PBEsol gives Ni3Si [Fm-3m] (on the lattice of Fe3Si) a magnetic moment per atom of 0.00 μ_B/atom. LDA predicts that K4HgP2 [R-3m] has a V/N of 33.0 A^3/atom. When K4HgP2 (R-3m) is measured, the volume is 35.78 Å³/atom (diffraction). optB88-vdW predicts that Cs4Li3AgTi2Te8 [C2] (-1% biaxial strain parallel to (001)) has a theoretical smallest valence-to-conduction band gap at the same k-point of 1.418 eV. r2SCAN predicts that MgIn2HfO6 [R-3] has a theoretical smallest valence-to-conduction band gap at the same k-point of 3.251 eV. PBEsol predicts that Fe6AlSn [P4/mmm] has a lattice constant a of 4.048 angstrom, a unit-cell edge length c of 5.919 angstrom, a calculated density of 8.230 g/cc and a mean NN distance of 2.483 angstrom. PBEsol predicts that HfCuSn [P63/mmc] has a density of states N(E) averaged over approximately E_F ± 0.2 eV of 0.346 states/eV per atom. PET-OMAD-S (machine-learned potential) predicts that Pt3AuCd4 [P4/mmm] (remark: without LO-TO splitting) has a highest Γ-point phonon frequency of 174 cm⁻¹. HSE06+D3 gives C19H14F6N2 [P-1] a theoretical smallest valence-to-conduction band gap at the same k-point of 2.721 eV. PBEsol predicts that Ca2LaNbO6 [P21/c] (+0.5% uniaxial strain along [001]) has an energy relative to the unstrained structure of 0.100 meV/atom and a tension-positive uniaxial stress of 0.594 GPa. PBEsol predicts that SrMnZnP [P4/nmm] has a lattice constant a of 3.680 angstrom, a unit-cell edge length c of 11.57 angstrom, a calculated density of 5.061 g/cc and a mean NN distance of 2.542 angstrom. r2SCAN+rVV10 predicts that Ni5AlSe2 [I4/mmm] (+2.25% biaxial strain parallel to (001)) has a density of states N(E) averaged over approximately E_F ± 0.2 eV of 0.556 states/eV per atom, an energy relative to the unstrained structure of 6.162 meV/atom and an average in-plane stress (tensile positive) of 3.009 GPa. PBEsol predicts that KFeF6 [R-3] (remark: doubtful) has an electron effective mass of 5.47 mₑ. DD-r2SCANH gives CsCl-type cesium bromide (-0.8% biaxial strain parallel to (110)) a theoretical energy gap of 7.13 eV. As measured, unstrained CsBr (CsCl type, Pm-3m) has a band gap of 7.3 eV (mostly low-temperature values). PBEsol gives Ti3CoPt2Si3 [P3m1] (-1% biaxial strain in the (0001) plane) a theoretical energy gap of 0.00 eV. HSE06 gives Chevrel-phase Mo3Te4 a ΔE_f of -0.31 eV per atom. r2SCAN predicts that rhodium (Rh) [Im-3m] has a calculated density of 11.96 g/cc, a mean NN distance of 2.648 angstrom, a lattice constant a of 3.058 angstrom and a minimum Rh–neighbor distance d_min of 2.648 angstrom. In the lab, Rh (Fm-3m) shows a density of 12.41 g/cm³ (wrought metal). r2SCAN predicts that AuCd5Ga4 [R-3m] has a ΔE_f of 0.06 eV per atom. OFR2 gives TiRu4NiAl2 [R-3m] a density of states N(E) averaged over approximately E_F ± 0.2 eV of 0.642 states/eV per atom. LDA (VWN) gives LiTaTe2 [P6_3/mmc] a theoretical smallest valence-to-conduction band gap at the same k-point of 0.989 eV. BEEF-vdW predicts that BiMoN3 [Ama2] has a strong-absorption onset (α = 10 μm⁻¹) of 1.400 eV, a reflectance (589 nm) of 39.88 %, a n(589 nm) of 3.990, an imaginary refractive index (589 nm) of 1.283, a n(193 nm) of 1.828 and an imaginary refractive index (193 nm) of 2.160. PBEsol predicts that AgZnIn2 [R-3m] (+2.4% biaxial strain in the (0001) plane, other dimensions held) (remark: doubtful) has a mean Fermi velocity ⟨v_F⟩ of 9.437 10⁵ m/s. rSCAN gives epsilon-ditungsten carbide a reflectance (589 nm) of 51.26 %, a n(589 nm) of 3.376, an imaginary refractive index (589 nm) of 2.926, a n(193 nm) of 2.205 and an imaginary refractive index (193 nm) of 2.249. HSE06 predicts that AuIn2BiSe2 [I-4m2] has a ΔE_f of -0.23 eV per atom. SCAN gives AuSbO2 [R-3m] (-3% biaxial strain parallel to (0001)) a V/N of 16.7 A^3/atom.